DFT results

hybrid DFT (HSE06) gives pyrochlore Ta2Sn2O7 a computed minimum direct band gap of 2.46 eV and a computed SOC-corrected band gap of 2.26 eV.

hybrid DFT (HSE06) predicts that Li3YSb2 (P-3m1) has a computed minimum direct band gap of 1.36 eV and a computed SOC-corrected band gap of 0.00 eV.

hybrid DFT (HSE06) predicts that half-Heusler NiScSb has a computed minimum direct band gap of 1.55 eV.

HSEsol predicts that Ta2YO5N (Pna2_1, no. 33) has a computed minimum direct band gap of 4.57 eV, a theoretical density of 8.42 g/cm3 and an energy relative to competing phases of 51 meV atom⁻¹.

hybrid DFT (HSE06) gives VCsN2 (Fd-3m, no. 227) a computed minimum direct band gap of 1.28 eV.

hybrid DFT (HSE06) gives MnSrSbO6 (P312, no. 149) a computed minimum direct band gap of 0.97 eV.

hybrid DFT (HSE06) gives RbGdHf2O6 (Cmc21) a computed minimum direct band gap of 6.04 eV and a computed SOC-corrected band gap of 5.81 eV.

hybrid DFT (HSE06) predicts that Si2CS2 (I-4m2) has a computed minimum direct band gap of 2.04 eV.

hybrid DFT (HSE06) predicts that PbCaSrSe3 (I4mm, no. 107) has a computed minimum direct band gap of 1.71 eV.

HSE06+D3 gives CsZnInAs2 (C2/m) a computed minimum direct band gap of 1.04 eV, a theoretical density of 5.75 g/cm3 and an energy relative to competing phases of -29 meV atom⁻¹.

hybrid DFT (HSE06) predicts that double perovskite barium indium niobate has a computed minimum direct band gap of 5.17 eV.

hybrid DFT (HSE06) predicts that potassium niobium oxide (Amm2, no. 38) has a computed minimum direct band gap of 4.36 eV.

Experimentally, TeO2 (P41212) has an optical gap of 3.5 eV. Experimentally, TeO2 (alpha-TeO2 (paratellurite), P41212) has a smallest direct gap of 3.79 eV (powder, diffuse reflectance spectroscopy). Experimentally, TeO2 (tetragonal, P41212) has a density of 5.99 g/cm³ (298 K, X-ray density). hybrid DFT (HSE06) predicts that tellurium dioxide (Fdd2, no. 43) has a computed minimum direct band gap of 4.66 eV, a computed SOC-corrected band gap of 4.54 eV, a theoretical density of 5.39 g/cm3 and an energy relative to competing phases of 12 meV atom⁻¹.

DFT (r2SCAN) predicts that PtIr2TaY2Sb3 (I-4m2, no. 119) has a computed minimum direct band gap of 1.21 eV.

hybrid DFT (HSE06) gives sodium bisulfide (P4/nmm, no. 129) a computed minimum direct band gap of 3.73 eV.

As measured, LiTaO3 (R3c) has a smallest direct gap of 4.9 eV (298 K) and a band gap of 4.7 eV. hybrid DFT (HSE06) predicts that lithium tantalate (Pnna, no. 52) has a computed minimum direct band gap of 4.72 eV and a computed SOC-corrected band gap of 4.72 eV.